Formula & Symmetry & Case & observed & Theory & Remark & Highest zone-center phonon frequency [cm⁻¹] \\
\hline
ordered W$_{0.5}$Mo$_{0.5}$Se$_2$ & P$\bar{6}$m2 & (0001)-plane biaxial strain: +2% & - & PBE+D3(BJ) & without LO-TO splitting & 343 \\
rock salt silver(I) chloride & - & - & highest zone-centre phonon 119 cm⁻¹ (25 K, far-infrared reflection) & PBEsol+D3 & without LO-TO splitting & 138 \\
Co$_2$Sr & Fd$\bar{3}$m & - & - & PBEsol & without LO-TO splitting & 181 \\
TiSi & Cmmm & +4.5% biaxial strain in the (010) plane, other dimensions held & - & PET-OMat-S (machine-learned potential) & without LO-TO splitting & 296 \\
ordered Sn$_{0.5}$Si$_{0.5}$O$_2$ & Cmmm & - & - & LDA & without LO-TO splitting & 847 \\
Nb$_2$SnS$_6$ & P$\bar{3}$m1 & - & - & PBE+D3(BJ) & without LO-TO splitting & 386 \\
NbP & P-6m2 & - & NbP (I41md): highest zone-centre phonon 391 cm⁻¹ (single crystal, Raman at room temperature) & PBE & without LO-TO splitting & 361 \\
ordered Hf$_{0.5}$Zr$_{0.5}$O$_2$ & P$\bar{4}$m2 & uniaxially strained by +1.6% along [110], zero transverse strain & - & PBEsol & without LO-TO splitting & 643 \\
ordered Ga$_{0.25}$Al$_{0.75}$N & Pm & ε$_{biax}$ = +2.25% in the (001) plane, all other strains zero & - & PBEsol & without LO-TO splitting & 691 \\
Al$_7$Cu$_4$Ni$_2$Co$_2$ & P3m1 & - & - & EAM (force field) & without LO-TO splitting & 323 \\
Ti$_2$AlCuO$_6$ & R3 & ε_[1$\bar{1}$00] = -3%, uniaxial & - & PBE & without LO-TO splitting & 705 \\
ordered Si$_{2.5}$Ge$_{0.5}$C$_2$ & I$\bar{4}$ & - & - & PBE & without LO-TO splitting & 751 \\
Na2InScF6 & Fm-3m & - & - & PET-MAD-S 1.6 (machine-learned potential) & without LO-TO splitting & 514 \\
GeC & - & sheet, +1.6% uniaxial strain along a shortest lattice vector, other dimensions held & - & PBE+D3 & without LO-TO splitting & 802 \\
TaNbP2 & Pc & -2% biaxial strain in the (001) plane & - & PBEsol & without LO-TO splitting & 435 \\
AuSrSi$_3$ & I4mm & (001)-plane biaxial strain: +0.75% & - & PBEsol & without LO-TO splitting & 354 \\
wurtzite MgS & P63mc & - & MgS (Fm-3m): highest zone-centre phonon 240 cm⁻¹ (infrared spectroscopy) & PBE & without LO-TO splitting & 329 \\
WSSe & P$\bar{3}$m1 & ε_[11$\bar{2}$0] = -1.5%, uniaxial & WSSe (P3m1): highest zone-centre phonon 422 cm⁻¹ (film, 1 layer, 10 K, Raman) & optB88-vdW & without LO-TO splitting & 415 \\
BiSbSeTe$_2$ & - & two-dimensional crystal & - & PBE & without LO-TO splitting & 165 \\
GaP & P63mc & on the lattice of GaAs & unstrained GaP (zinc blende, F-43m): highest zone-centre phonon 367 cm⁻¹ (Raman spectroscopy) & WC & without LO-TO splitting & 317 \\
PdIr$_2$ & I4/mmm & (001)-plane biaxial strain: -0.8% & - & PET-OMat-S (machine-learned potential) & without LO-TO splitting & 192 \\
rock salt lanthanum monobismuthide & - & in the LaSb lattice & - & PET-MAD-S 1.6 (machine-learned potential) & without LO-TO splitting & 103 \\
1T-nickel ditelluride & P$\bar{3}$m1 & - & - & PBE+D3(BJ) & without LO-TO splitting & 223 \\
molybdenum diboride & P6$_3$/mmc & - & - & PET-OMAD-S (machine-learned potential) & without LO-TO splitting & 915 \\